TiAgAl2 (space group I-4m2) | PET-OMat-S (machine-learned potential) | minimum optical phonon frequency ω_min at the Γ point (imaginary modes negative): 149.3 1/cm
sodium hexafluorophosphate (space group #225), under biaxial strain of +4.5% in the (001) plane | vdW-DF-C09 | volume: 15.5 A^3/atom [experiment: unstrained NaPF6 (Fm-3m): volume = 13.79 Å³/atom (diffraction)]
Heusler ZrCu2Al (space group Fm-3m) | AM05 | volume: 14.7 A^3/atom
AuIn2 (space group #225) | DFT-PBEsol | lattice parameter a: 6.523 Å | crystal density: 10.21 g/cm³ | mean NN distance: 2.825 Å | minimum first-shell distance around In: 2.825 Å | longest In bond length in the first coordination shell: 2.825 Å [experiment: a = 6.519 Å (CaF2 type), density = 10.3 g/cm³]
TiCoBi (space group #216) | DFT-PBEsol (remark: without LO-TO splitting) | maximum zone-center phonon frequency (no LO-TO splitting): 241 1/cm
GeSSe (space group #156), uniaxially strained by -0.5% along [0001] | LAK | computed electronic band gap: 0.60 eV
CsVBr3 (space group #194) | SevenNet-0 (machine-learned potential) | volume: 33.9 A^3/atom [experiment: volume = 31.36 Å³/atom (diffraction)]
InAlO3 (space group R3m), +2.4% biaxial strain in the (0001) plane, other dimensions held | DFT-PBEsol | total energy per atom referenced to zero strain: 16.07 meV atom⁻¹ | mean in-plane stress (negative in compression): 9.881 GPa